Computed values

Task: estimate the PBEsol result for trigonal Sn2Ge5Si [P3m1, #156].
Answer: volume 25.2 Å³/atom

Task: estimate the r2SCAN result for monoclinic zirconium titanate [P2_1/m, #11] (at 9 gigapascals).
Answer: volume 10.4 Å³/atom

As measured, InTe (Fm-3m) has a volume of 29.22 Å³/atom (diffraction).
Task: estimate the PBE result for NaCl-type indium(II) telluride.
Answer: volume 30.7 Å³/atom

Q: What does r2SCAN give for TaW5N6 [Pm] (+1.6% biaxial strain in the (001) plane)?
A: The volume is 10.5 Å³/atom.

Q: What does PBEsol give for HgZnTe2 [R3m] (+2% biaxial strain in the (11-20) plane)?
A: The volume is 32.0 Å³/atom.

Task: estimate the optB88-vdW result for monoclinic SiGe [Cm, #8] (at 2 gigapascals).
Answer: volume 22.4 Å³/atom

Task: estimate the PBE result for tetragonal SrTi2ZrO6 [P4/mmm, #123] (at 8 gigapascals).
Answer: volume 11.3 Å³/atom

When unstrained ThGa (Pnma) is measured, the volume is 25.58 Å³/atom (diffraction).
Task: estimate the r2SCAN result for ThGa [Pnma] (-1.5% uniaxial strain along [001]).
Answer: volume 25.6 Å³/atom

Q: What does PBE+D3(BJ) give for SnReTeO8 [P3m1]?
A: The volume is 17.3 Å³/atom.

Q: What does PBE give for orthorhombic ScInAlN3 [Imm2, #44] (-1% [001] uniaxial strain)?
A: The volume is 11.1 Å³/atom.

Task: estimate the PBE result for hexagonal W4MoN5 [P-6m2, #187] (biaxially strained by +1% in the (0001) plane).
Answer: volume 10.4 Å³/atom

Q: What does SevenNet-0 (machine-learned potential) give for hexagonal NbMoPt6 [P-6m2, #187]?
A: The volume is 15.9 Å³/atom.